Calculated properties

| compound | space group | case | functional | remark | result | measured |
|---|---|---|---|---|---|---|
| La3Ga2Ge4 | C2/m | (001) surface, 8.5 Å film | r²SCAN | - | mean distance to the nearest neighbour 2.725 Å; distance between the film's outermost nuclei 6.221 Å; shortest distance between two atoms 2.510 Å | - |
| TeAsCl | - | neutral Cl vacancy in a sheet, 36-atom cell | PBEsol | doubtful | ionization energy 5.4 eV | - |
| Ta3Au2 | I4/mmm | neutral Ta vacancy (next to 2 Au and 12 Ta), 25-atom cell | PBEsol | - | density of states within about 0.4 eV of the Fermi level 0.614 states/eV per atom | - |
| CaPb2Br6 | - | 2D form | WC | - | electron affinity 3.9 eV | - |
| SnGe2 | I41/amd | (001) surface, 9.0 Å film, hydrogen-capped | LDA | - | surface energy relative to the bulk and H2 molecules 0.192 J/m² | - |
| Y6Pd4MgGa | #139 | - | LDA | - | formation energy -0.7 eV per atom | - |
| Ru5Pt4 | I4/mmm | (001) surface, 7.6 Å film | HSE06 | - | calculated band gap 0.0 eV | - |
| Nb3Ir | #223 | Lu_Nb defect, 1/24 substitution | optB86b-vdW | doubtful: it includes the strain energy of another functional's geometry | substitution energy 0.6 eV | - |
| FrNa2AsS4 | I-42m | (100) surface, 14.4 Å film | r²SCAN+D3(BJ) | - | surface energy 0.4 J/m² | - |
| V2Ru | #139 | B_i^0 defect, 27-atom supercell, Ru-rich conditions | mBEEF | doubtful: it includes the strain energy of another functional's geometry | formation energy 1.8 eV | - |
| NiCu4(1 1 0) | #87 | d_slab = 7.9 Å | PBEsol+DMFT | - | largest lasting moment of a d shell in the paramagnet 0.177 μB; largest instantaneous moment of a d shell 0.958 μB; mass enhancement of the quasiparticles 1.357 | - |
| WMo2Ru5 | Fmm2 | - | SG4 | - | density of states within about 0.4 eV of the Fermi level 0.841 states/eV per atom | - |
| Hf3TiAs4 | #156 | - | r²SCAN | - | density of states within about 0.4 eV of the Fermi level 0.366 states/eV per atom | - |
| Zr2TiPdNi3As4 | #6 | Ir_Pd defect, 1/4 substitution | r²SCAN | - | calculated gap between filled and empty levels 0.000 eV | - |
| V3B2 | P4/mbm | Te substituting for B, 1 in 12 | HSE06 | - | density of states within about 0.4 eV of the Fermi level 0.262 states/eV per atom | - |
| Ba4NiO6 | R-3c | neutral Li interstitial, 44-atom cell, from the pure elements | HSE06 | doubtful: it includes the strain energy of another functional's geometry | formation energy -1.2 eV | - |
| Ga3AlSb4 | P-4m2 | neutral Sb vacancy (next to 2 Al and 2 Ga), 32-atom cell, from the pure elements | PBEsol | - | formation energy 3.0 eV | - |
| SrRhGe3 | #107 | V_Sr^0 defect, 25-atom simulation cell, with respect to the elemental phases | r²SCAN | - | formation energy 3.9 eV | - |
| MgAgInSe3 | Cm | - | r²SCAN | doubtful | hole mass (harmonic mean over directions) 0.867 m_e | - |
| Au2Al | I41/amd | (001) surface, 5.7 Å film | PBEsol | doubtful | surface energy 0.8 J/m² | - |
| RhPtGe | #216 | Pt_Rh^0 defect, 24-atom simulation cell, with respect to the elemental phases | rev-vdW-DF2 | doubtful: it includes the strain energy of another functional's geometry | formation energy 0.1 eV | - |
| CoPdSi4 | R-3m | (11-20) surface, 3.9 Å film | optB88-vdW | - | work function 4.6 eV | - |
| Sc2AuGa3 | P3m1 | (11-20) surface, 8.6 Å film | PBEsol | - | surface energy 1.5 J/m² | - |
| Mo5S3Se7 | #8 | V_Mo^0 defect (site 5 of 5), 45-site supercell | r²SCAN+D3(BJ) | doubtful: the moment doesn't fit the electron count, so bands are partly filled on this k-mesh | net spin moment of the cell 1 μB; largest spin moment on one atom 0.157 μB | - |
| Ca2CuO3 (dicalcium cuprate) | #71 | Mg_Cu defect, 1/5 substitution | r²SCAN | - | density of states within about 0.4 eV of the Fermi level 0.124 states/eV per atom | - |
| thoreaulite (Ta2SnO6) | - | - | r²SCAN | - | volume 13 Å³ per atom | Ta2SnO6 (Cc): volume = 12.85 Å³/atom (diffraction) |
| Pt2NiCu3(1 0 0) | #12 | d_slab = 7.8 Å | HSE12s | - | work function 4.6 eV | - |
| Hf4Ru5Zn | #123 | V_Ru^0 defect (14-fold site), 40-site supercell | optPBE-vdW | - | density of states within about 0.4 eV of the Fermi level 0.467 states/eV per atom | - |
| InAlSb2 | #160 | Ge_Al defect (site 2 of 2), 1/8 substitution | HSE06 | - | substitution energy 1.3 eV | - |
| MgSc3Pd12 | P4/mmm | neutral Mg-on-Pd antisite (site 1 of 5), 32-atom cell, from the pure elements | r²SCAN | - | formation energy 0.1 eV | - |
| Rh4Ge3Si | #6 | As_Ge defect (site 3 of 3), 1/12 substitution | r²SCAN+SOC | - | density of states within about 0.4 eV of the Fermi level 0.410 states/eV per atom | - |
| LiNbO3-type ZnGeO3 | R3c | Ta substituting for Ge, 1 in 8 | PBEsol | - | substitution energy -2.7 eV | - |